Calculated properties

Ti6RuBi (space group Pm-3), at 6 GPa; r²SCAN+SOC; volume 16.3 Å^3/atom
Cu2HfP2 (space group P-3m1), -1% biaxial strain in the (0001) plane; PET-OMAD-S (machine-learned potential) (remark: without LO-TO splitting); highest optical phonon frequency at Γ 371 cm-1
C18H12N4 (space group P-1); LDA; calculated min. direct gap 1.468 eV
uzonite (As4S5); PET-OMat-S+D3(BJ) (machine-learned potential); volume 24.4 Å^3/atom [lab value: volume = 25.17 Å³/atom (diffraction)]
tetragonal perovskite SrHfO3, -0.75% uniaxial strain along [110]; HSE06; average electron effective mass 0.59 m_e
HgTe (space group P42/mnm); HSE12; calculated E_gap 0.26 eV [lab value: HgTe (F-43m): band gap = 0 eV (a semimetal, at an unstated temperature)]
AlB2NSb2 (space group P3m1); HSE06; calculated E_gap 0.00 eV
W2MoSe6 (space group No. 187); optB88-vdW; calculated min. direct gap 1.302 eV
ordered CoGe0.4Si0.6 (space group No. 10); r²SCAN+rVV10; magnetic moment 0.37 μ_B/atom
chalcopyrite ZnGeAs2, at 0.5 GPa; HSE06; calculated E_gap 1.07 eV [lab value: ZnGeAs2 (chalcopyrite, I-42d) at ambient pressure: band gap = 1.15 eV (at Γ)]
orthorhombic SrMoO3, +1.5% uniaxial strain along [001]; LDA (remark: doubtful); electronic density of states near the Fermi level (within about 0.2 eV) 0.391 states/eV per atom
hcp Ti; PBEsol; incompressibility 119 GPa [lab value: bulk modulus = 108.4 GPa (α (hcp), 293 K)]
SrTa4O11 (space group No. 182), at 8 GPa; HSE06; (V − V_0)/V_0 -3.930 %
C7H7ClO4 (space group P-1), at 0.5 GPa; HSE06+D3(BJ); calculated min. direct gap 3.890 eV
Hf2CN4 (space group No. 164), +3% biaxial strain in the (0001) plane; LDA; energy relative to the unstrained structure 19.80 meV/atom; ⟨σ_∥⟩ (tension positive) 9.027 GPa
ZnIn3AsSe4 (space group No. 1); HSE06; unit-cell parameter a 5.886 Å; cell length b 7.177 Å; c-axis length 7.211 Å; ρ 5.235 g/cm3; mean distance to the closest neighbouring atom 2.541 Å
Al3B4N7 (space group No. 160), +1% uniaxial strain along [11-20]; LAK; calculated min. direct gap 5.092 eV
CdSnS (space group P3m1), +2.4% biaxial strain in the (0001) plane, other dimensions held; HSE12s; electronic density of states near the Fermi level (within about 0.2 eV) 0.276 states/eV per atom; average v_F 7.070 10⁵ m/s
MoIrCo3Ni3 (space group No. 115); r2SCAN (remark: doubtful); G_VRH 90.00 GPa; aggregate Young's modulus Y (VRH) 238.1 GPa; C11 291.2 GPa; C12 166.7 GPa; C13 200.8 GPa; C33 306.2 GPa
NbAu (space group P4/mmm), -1% biaxial strain in the (001) plane; rSCAN; electronic density of states near the Fermi level (within about 0.2 eV) 0.814 states/eV per atom; average v_F 5.600 10⁵ m/s
Mn2CoInN (space group No. 123), -1% biaxial strain in the (001) plane; PBEsol; magnetic moment 0.67 μ_B/atom
Pd3Bi (space group No. 139); HSE06; ΔE_f -0.43 eV/atom
AlNbRu2Co2 (space group No. 44); HSE06; electronic density of states near the Fermi level (within about 0.2 eV) 0.455 states/eV per atom
MnPbF6 (space group P-1), on the lattice of MnSnF6; r2SCAN; magnetic moment 0.00 μ_B/atom